Computed values

non-SCC DFTB (tight binding) gives lonsdaleite (C) (P63/mmc) (+0.8% biaxial strain in the (0001) plane) a V/N of 5.8 Å³/atom. Experiment gives unstrained C (P63/mmc) a volume of 5.66 Å³/atom (diffraction).

r2SCAN+D3(BJ) predicts that ClTeZn (P2₁/m) has a V/N of 26.8 Å³/atom.